Computed values

CuAl2-type FeGe<sub>2</sub>, +2.4% (110) biaxial strain by PBEsol → near-Fermi-level density of states (DOS, window half-width ≈ 0.2 eV) 0.536 states/eV per atom, spin polarization ratio near the Fermi energy -22.27 %, maximum local spin moment 1.242 Bohr magnetons, E<sub>strained</sub> − E<sub>unstrained</sub> 14.93 meV per atom, mean in-plane stress σ<sub>∥</sub> (positive = tensile) 6.788 GPa [measured: unstrained FeGe2 (I4/mcm): ordered moment 1 μB (for Fe, 4.2 K, approximate)]
MgZn<sub>3</sub>TeSe<sub>3</sub> (space group Pm) by PBEsol → lowest zone-center optical phonon frequency (negative if imaginary) 49.63 cm⁻¹
LiSnAs (space group R-3m), -3% (10-10) biaxial strain by SOGGA → V/N 20.6 Å3/atom
MoCu3 (space group Fm-3m) by EAM (force field) → V/N 13.5 Å3/atom
α-As<sub>2</sub>Te<sub>3</sub> by SCAN+rVV10 → V/N 28.6 Å3/atom [measured: volume 28.47 Å³/atom (diffraction)]
BaCu4As2 (space group Cmmm) by HSE06 (remark: without LO-TO splitting) → highest-frequency Γ mode without LO–TO splitting 246 cm⁻¹
BaAu2Cu3 (space group P6/mmm) by WC → near-Fermi-level density of states (DOS, window half-width ≈ 0.2 eV) 0.401 states/eV per atom
NbFeP (space group F-43m) by r2SCAN → theoretical density 7.070 g/cm3, mean nearest-neighbour (NN) spacing 2.393 Å, cell parameter a 5.527 Å, average nearest-neighbor distance at the 4-coordinate P site 2.393 Å